Simulation summary

[DFT-PBEsol] Pt2Cu2Mn in R-3m, on the lattice of Pt2Cu2Al: bulk modulus = 178 GPa
[MACE-MPA-0 (machine-learned potential)] Ta2VO6 in P42/mnm, +2% biaxial strain in the (001) plane (remark: not the ground state): volume = 12.3 Å³/atom [measured: unstrained Ta2VO6 (P42/mnm): volume = 11.05 Å³/atom (diffraction)]
[HSE06+D3(BJ)] Hf3ZrSe3Te5 in P3m1, at 3 GPa: density of states within about 0.4 eV of the Fermi level = 0.151 states/eV per atom
[DFT-PBEsol] MnFeCoNi in I-4m2: lattice constant a = 3.461 Å, lattice constant c = 6.913 Å, density = 9.162 g/cm³, mean distance to the nearest neighbour = 2.446 Å, shortest distance from Mn to its first shell of neighbours = 2.446 Å, longest distance from Mn to its first shell of neighbours = 2.447 Å
[DFT-r2SCAN] KLiCd3O4 in Cm, lattice fixed to that of KLiZn3O4: hole mass (harmonic mean over directions) = 1.003 m_e
[DFT (LDA)] SnH2F2 in C2/c (remark: doubtful: it includes the strain energy of another functional's geometry): formation energy = -1.36 eV/atom
[r²SCAN+D3(BJ)] Mo3Se4Te2 in P3m1, at 4 gigapascals: computed smallest direct gap = 0.878 eV
[r²SCAN+SOC] Ba2ZnAl in Imm2 (remark: doubtful: the k-mesh, or the interpolation on it, may be too coarse): density of states within about 0.2 eV of the Fermi level = 0.716 states/eV per atom, mean Fermi velocity = 3.862 10⁵ m/s
[DFT-PBEsol] Pt7Co in I4/mmm, lattice fixed to that of Rh7Co: density of states within about 0.4 eV of the Fermi level = 1.326 states/eV per atom, largest spin moment on one atom = 1.839 μB
[DFT-HSE06] Ag2UF8 in I4/mmm: volume = 17.3 Å³/atom
[GFN1-xTB (tight binding)] TiPt4S3Se7 in P3m1 (remark: doubtful: it relaxed to a cell whose proportions differ from the given one's by over 8%): density of states within about 0.4 eV of the Fermi level = 0.746 states/eV per atom
[vdW-DF-cx] LaY2ScP4 in P2/m: density of states within about 0.4 eV of the Fermi level = 0.145 states/eV per atom